Simulation summary

[mBJ] tellurite (tellurium(IV) oxide), -4.5% (001) biaxial strain, out-of-plane dimension fixed: theoretical band gap = 3.0 eV; vs lab value: unstrained TeO2 (Pbca): optical gap = 3.7 eV (optical absorption)
[DFT (PBEsol)] Fe2Pt (space group P-3m1), at 20 GPa: theoretical band gap = 0.0 eV
[DFT (PBEsol)] Cu9In2Ge (space group P4/mmm), -1% biaxial strain in the (110) plane: theoretical band gap = 0.0 eV
[HSE06 hybrid DFT] calcium molybdenum oxide (Ca2MoO5) (space group C2, No. 5), biaxially strained by -0.75% in the (001) plane: theoretical band gap = 4.5 eV
[DD-PBE0] Mg2ZnBN3 (space group P6_3/mmc, No. 194), biaxially strained by -1.5% in the (0001) plane: theoretical band gap = 2.5 eV
[HSE06 hybrid DFT] SnGe11 (space group C222), -1% biaxial strain in the (010) plane: theoretical band gap = 0.5 eV
[r2SCAN meta-GGA] CsH5P2O8 (space group P-1, No. 2): theoretical band gap = 6.4 eV
[HSE06 hybrid DFT] Cu-In compound CuIn5 (space group P4/mmm, No. 123), biaxially strained by -3% in the (100) plane: theoretical band gap = 0.0 eV
[HSE06 hybrid DFT] Sr4TiGeO8 (space group Cmmm, No. 65): theoretical band gap = 4.6 eV
[DFT (PBEsol)] Ti3V2N4 (space group C2/m), at 12 GPa: theoretical band gap = 0.0 eV
[LDA (VWN)] cubic perovskite SrTaO3, biaxially strained by +1.5% in the (110) plane: theoretical band gap = 0.0 eV
[rev-vdW-DF2] GeSb4Se7 (space group P-3m1, No. 164), uniaxially strained by +1% along [1-100]: theoretical band gap = 0.0 eV
[HSE06 hybrid DFT] Al2TiO5 (space group Pnnm), at 20 GPa: theoretical band gap = 5.7 eV
[sX-LDA] H6SeSBr2 (space group R3m, No. 160), biaxially strained by -1% in the (0001) plane: theoretical band gap = 4.9 eV
[HSE06 hybrid DFT] SiPd2 (space group I4/mmm): theoretical band gap = 0.0 eV; vs lab value: SiPd2 (P-62m): band gap = 0 eV (a metal, no gap)
[DFT-LDA] Sr-Pt-Pd-Ga compound Sr2PtPd3Ga4 (space group P-4m2, No. 115): theoretical band gap = 0.0 eV
[DFT (PBEsol)] tetragonal perovskite strontium zirconium trioxide: theoretical band gap = 3.7 eV
[r2SCAN meta-GGA] RaMnSO6 (space group P312, No. 149), at p = 6 GPa: theoretical band gap = 1.9 eV
[DSH] scandium(III) iodide (space group Cmcm, No. 63): theoretical band gap = 3.6 eV
[BEEF-vdW] iridium monosilicide (space group P2_1/c, No. 14), +2.4% (001) biaxial strain, out-of-plane dimension fixed: theoretical band gap = 0.0 eV
[HSEsol] Nb3HfSi2Sn2 (space group P-6m2): theoretical band gap = 0.0 eV
[rVV10] hafnium niobium nitride (Hf2Nb3N4) (space group P-3m1, No. 164): theoretical band gap = 0.0 eV
[r2SCAN meta-GGA] magnesium tin telluride (MgSnTe2) (space group P4/nmm, No. 129): theoretical band gap = 0.0 eV
[vdW-DF-cx] ordered Mo0.75W0.25Te2 (space group Imm2, No. 44), biaxially strained by +1.5% in the (010) plane: theoretical band gap = 0.6 eV